Calculated properties

Crystal, Space group, Case, Theory, Remark, Average volume per atom [A^3/atom], experiment
GeSi3, P-4m2, -, PET-MAD-S 1.6 (machine-learned potential), -, 20.8, -
cobalt digermanide, Cmce, "biaxial ε_∥ = +1%, (001) plane", r2SCAN meta-GGA, -, 14.3, -
Pb2Sn4SSe5, Cm, uniaxial [001] strain of -1%, GGA-PBE, -, 28.2, -
Hg2MgSeTe2, Imm2, -, GGA-PBEsol, -, 31.9, -
rock-salt lead selenide, Fm-3m, -, DFT-LDA, -, 27.5, "volume 28.45 Å³/atom (120 K, diffraction)"
MgSc2GeO6, P2_1/c, under 15 GPa pressure, MACE-MPA-0 (machine-learned potential), -, 9.5, -
Cd2SSe, P3m1, -4.5% biaxial strain in the (0001) plane, GGA-PBEsol, -, 25.0, -
CuPt-ordered Ga2PAs, R3m, -, PET-OMAD-S (machine-learned potential), -, 21.4, -
La2Ru6InSi3, Pmm2, -, GGA-PBEsol, -, 17.3, -
CaCl2-type CaBr2, Pnnm, -, PET-OMat-S (machine-learned potential), -, 34.4, volume 32.74 Å³/atom (diffraction)
NbW3S7Se, P3m1, -, GFN1-xTB (tight binding), -, 17.1, -
In3GaAs3Sb, Amm2, -, DFT-LDA, -, 27.8, -
GeBiSb3Se7, P3m1, -, rev-vdW-DF2, -, 26.7, -
Pb5S3Te2, R-3m, "biaxial ε_∥ = -1.6%, (0001) plane", MACE-MPA-0 (machine-learned potential), -, 30.0, -
AsGa2AlN4, P-4m2, at 12 GPa, GGA-PBEsol, -, 11.4, -
TaTiSi2, Cmmm, "biaxial ε_∥ = -1%, (001) plane", GGA-PBEsol, -, 14.7, -
RuNi, Pm-3m, -, GGA-PBE, -, 12.4, -
AlN, F-43m, +1.6% biaxial strain in the (110) plane, MEAM (force field), -, 10.6, unstrained AlN (P63mc): volume 10.43 Å³/atom (diffraction)
Y2O3, R3m, at 2 GPa, SevenNet-0 (machine-learned potential), -, 15.4, Y2O3 (Ia-3) at ambient pressure: volume 14.89 Å³/atom (diffraction)
cubic perovskite PbSnO3, Pm-3m, -, GGA-PBEsol, -, 13.4, PbSnO3 (Fd-3m): volume 15.39 Å³/atom (diffraction)
MoReS2Se2, Cm, uniaxial [010] strain of -2.4%, PBE+D3(BJ), "doubtful: the cells may differ in a second way, such as a distortion that only some of them made, so their differences needn't come from the stated change", 17.9, -
Sn2SSe, R-3m, "R-3m ordering, 25% unlike pairs", GGA-PBEsol, -, 25.0, -
CaF2-type cobalt disilicide, -, -, rSCAN, -, 12.5, volume 12.87 Å³/atom (diffraction)
In2MnF4, I4/mmm, -, r2SCAN+rVV10, -, 16.9, -
titanium orthosilicate, P2, uniaxial [010] strain of +0.8%, SevenNet-l3i5+D3(BJ) (machine-learned potential), -, 15.4, -
Ge3Si, C2/m, "biaxial ε_∥ = -0.8%, (100) plane", Tersoff (force field), -, 21.7, -
polarite (BiPd), -, "biaxial ε_∥ = -1.6%, (100) plane", GGA-PBEsol, -, 20.7, unstrained BiPd (Cmc21): volume 20.90 Å³/atom (diffraction)
lanthanum lutetium oxide, P3m1, -, SevenNet-l3i5 (machine-learned potential), -, 14.7, -
Hg3SeTe2, P3m1, -, PBE+D3(BJ), -, 33.7, -
α-tungsten diphosphide, -, uniaxial [100] strain of -1.5%, PET-OMat-S (machine-learned potential), -, 14.8, unstrained WP2 (C2/m): volume 14.60 Å³/atom (diffraction)
Ba3WS6, Fm-3m, -, r2SCAN meta-GGA, -, 29.0, -
KVH3, Pm-3m, -, GGA-PBE, -, 11.7, -